Calculated properties

CaScZn₄ [#216], Hg at the Zn position (Hg(Zn)), 1 out of 16 by HSE06 => density of states within about 0.4 eV of the Fermi level 0.414 states/eV per atom
PdCuBr₆ [#12], 2D form, 2 monolayers by LDA (remark: doubtful) => work function 6.2 eV
Ge₁₅C [#1], neutral F interstitial defect (Fᵢ), 32-atom simulation cell by HISS => density of states within about 0.4 eV of the Fermi level 0.121 states/eV per atom
ScNbO4 [C2/m], Fe substituting for Sc, 1 in 6 by DD-r2SCANH => theoretical widest gap near the Fermi level 5.271 eV, theoretical gap between filled and empty levels 5.271 eV, net spin moment of the cell 5 μB, largest spin moment on one atom 4.207 μB [measured: undoped ScNbO4 (monoclinic wolframite-type, P2/c): band gap = 4.8 eV (powder, UV-vis diffuse reflectance)]
copper aluminate [#227], Cl at the O position (Cl(O)), 1 out of 16 by HSE06 => density of states within about 0.4 eV of the Fermi level 0.000 states/eV per atom, net spin moment of the cell 3 μB, largest spin moment on one atom 0.801 μB
Ti₆TaAlC₄ [#187], neutral H interstitial defect (Hᵢ), 48-atom simulation cell by SG4 => density of states within about 0.4 eV of the Fermi level 0.468 states/eV per atom
SnSi₂ [#10], neutral Si vacancy defect (Vac(Si)) (site 1 of 4), supercell size: 24 atoms, chemical potential limit: Sn-rich by r2SCAN+rVV10 => formation energy 1.8 eV
Ca4Ir [I41/amd] by HSE06 => density of states within about 0.4 eV of the Fermi level 0.483 states/eV per atom
Hf6Ti6Al3In [Fmm2] by PBEsol => density of states within about 0.4 eV of the Fermi level 0.986 states/eV per atom, energy of mixing from Hf3Ti3Al2 and Hf3Ti3In2 in the Pmm2 structure 5.231 meV/atom
Cs3Y3Zn3BiSe8 [Cmcm], far pair by LDA => theoretical gap between filled and empty levels 0.000 eV
V₅Sn [#65], (100) face, slab thickness = 4.3 Å by r2SCAN+D3(BJ) => density of states within about 0.2 eV of the Fermi level 1.101 states/eV per atom
orthorhombic tungsten diphosphide, Zr at the W position (Zr(W)), 1 out of 12 by r2SCAN => lattice constant a 3.219 Å, lattice constant b 11.22 Å, lattice constant c 5.001 Å, mean distance from the doped site to its 7 nearest neighbours 2.595 Å, change in volume per atom 1.770 %
Cs₃RbHg₂Sn₂ [#6], Ba at the Rb position (Ba(Rb)), 1 out of 4 by PBEsol (remark: doubtful) => substitution energy -0.3 eV
Ca₃Nb₂O₈ [#12] by r2SCAN => mean distance from Nb to its 4 nearest neighbours 1.851 Å
NbCu₂ [#194], (101̄0) face, slab thickness = 12.5 Å by r2SCAN => mean distance to the nearest neighbour 2.507 Å, distance between the film's outermost nuclei 11.30 Å, shortest distance between two atoms 2.362 Å
CsCl-type CaHg, (110) face, slab thickness = 13.1 Å by r2SCAN => mean distance to the nearest neighbour 3.211 Å, distance between the film's outermost nuclei 10.65 Å, shortest distance between two atoms 3.175 Å
BaSrMgIn [F-43m], (110) surface, 8.8 Å film by r2SCAN => surface energy 0.5 J/m²
Fe₄Rh₅Zn [#123], (110) face, slab thickness = 8.4 Å by r2SCAN+rVV10 => work function 4.9 eV
CaYSeS [#160], (112̄0) face, slab thickness = 7.9 Å by PBEsol => density of states within about 0.2 eV of the Fermi level 0.491 states/eV per atom
PrCo₂Si₂ [#139] by PBEsol => formation energy -0.8 eV per atom
Ti₂WAl [#123], (110) face, slab thickness = 6.8 Å by PBEsol => surface energy 2.5 J/m²
Y₂SiSe [#166], (101̄0) face, slab thickness = 4.7 Å by r2SCAN+D3(BJ) => surface energy 1.4 J/m²
Ag2ZnF5 [Cmcm], (001) surface, 15.9 Å film by HSE06 => density of states within about 0.2 eV of the Fermi level 0.390 states/eV per atom
MgMnZn6 [Amm2], (010) surface, 12.4 Å film by AM05 => work function 2.9 eV
KH₃O₂ [#14], neutral H vacancy defect (Vac(H)) (site 1 of 3), 24-atom simulation cell by r2SCAN => net spin moment of the cell 1 μB, largest spin moment on one atom 0.283 μB
La₂Ru₂Ga₂C, (100)-oriented slab, slab thickness of about 13 Å, surface indexed in the ordered cell by HSE12s+SOC => theoretical band gap 0.0 eV
Ca3Al2O6 [I4/mmm], (101) surface, 10.8 Å film by HISS (remark: doubtful: it includes the strain energy of another functional's geometry) => surface energy 1.0 J/m²
Ti7NbN8 [R-3m] by r2SCAN => density of states within about 0.4 eV of the Fermi level 0.414 states/eV per atom
CaCu₂AsSb [#156] by vdW-DF3-opt1 => density of states within about 0.4 eV of the Fermi level 0.478 states/eV per atom
K₄AgCl₅ [#79], (100) face, slab thickness = 9.5 Å by PBEsol => surface energy 0.2 J/m²
indium sulphide [#36], 2D form, 1 monolayer by LDA => ionization potential 6.8 eV
Au₅In₉Sn [#8], Pd at the Au position (Pd(Au)) (site 1 of 5), 1 out of 15 by HSE06 => density of states within about 0.4 eV of the Fermi level 0.313 states/eV per atom